DFT results

Within r2SCANh, In6GaP7 in R3 is found to have a computed widest gap near the Fermi level of 1.639 eV and a computed gap between filled and empty levels of 1.639 eV.

The point defect Hf_{Sr} in double perovskite Sr2AlTaO6 (1/8 substitution) was studied in OFR2, where its computed widest gap near the Fermi level equals 2.865 eV and its computed gap between filled and empty levels equals 0.744 eV.

GaAl2B2As5 in R3m was studied in TASK, where its computed widest gap near the Fermi level equals 0.760 eV and its computed gap between filled and empty levels equals 0.760 eV.

The point defect Pb_{Al} in double perovskite Sr2AlNbO6 (1/4 substitution) was studied in HSE, where its computed widest gap near the Fermi level equals 2.668 eV and its computed gap between filled and empty levels equals 0.000 eV.

Within EV93, the point defect Vac_{S}[0] (site 5 of 5) in CdS in R3m (simulation box of 40 atoms) is found to have a computed widest gap near the Fermi level of 1.520 eV and a computed gap between filled and empty levels of 1.520 eV. Experiment gives undoped CdS (hexagonal (greenockite)) a band gap of 2.42 eV (direct).

The point defect In_{Ga}[0] (6-fold site) in Sc3In3Ga2N8 in Cm (simulation box of 48 atoms) was studied in HSE, where its computed widest gap near the Fermi level equals 2.332 eV and its computed gap between filled and empty levels equals 2.332 eV.

Within PBE0, the point defect Tc_{Re} in scheelite-type RbReO4 (1/8 substitution) is found to have a computed widest gap near the Fermi level of 5.971 eV and a computed gap between filled and empty levels of 5.971 eV.

The point defect P_{Se} (6-fold site) in Rb2BaSn2Se4 in C2/m (1/12 substitution) was studied in WC, where its computed widest gap near the Fermi level equals 0.543 eV and its computed gap between filled and empty levels equals 0.000 eV.

The point defect Sb_{Sn} in Sr4SnO6 in R-3c (1/4 substitution) was studied in GGA-PBEsol, where its computed widest gap near the Fermi level equals 2.469 eV and its computed gap between filled and empty levels equals 0.000 eV.

hexagonal BaTiO3 in P63/mmc was studied in PBE0, where its computed widest gap near the Fermi level equals 4.065 eV and its computed gap between filled and empty levels equals 4.065 eV. Experimentally, BaTiO3 (P4mm) has a band gap of 3.4 eV.

Within GW (G0W0 from r2SCAN), Li2AgBiCl6 in R3 is found to have a computed widest gap near the Fermi level of 4.889 eV and a computed gap between filled and empty levels of 4.889 eV.

Within DSH, N substituting for O (site 2 of 5) in LuScHfO5 in Cmc21 (1 in 20) (remark: doubtful) is found to have a computed widest gap near the Fermi level of 3.718 eV.

Cs5F4Cl in C2/m was studied in r²SCAN, where its computed widest gap near the Fermi level equals 5.940 eV and its computed gap between filled and empty levels equals 5.940 eV.

chalcopyrite CdSnP2 in I-42d was studied in r2SCAN+rVV10, where its computed widest gap near the Fermi level equals 0.811 eV and its computed gap between filled and empty levels equals 0.811 eV. As measured, it has a band gap of 1.14 eV.

Cd3ZnS2Te2 in Pmm2 was studied in HSE, where its computed widest gap near the Fermi level equals 1.387 eV and its computed gap between filled and empty levels equals 1.387 eV.

Within WC, Al substituting for Ta in KTaO3 in Pm-3m (1 in 8) is found to have a computed widest gap near the Fermi level of 1.908 eV and a computed gap between filled and empty levels of 0.000 eV. In experiments on undoped KTaO3 (Pm-3m), the band gap is 3.5 eV (powder, diffuse reflectance).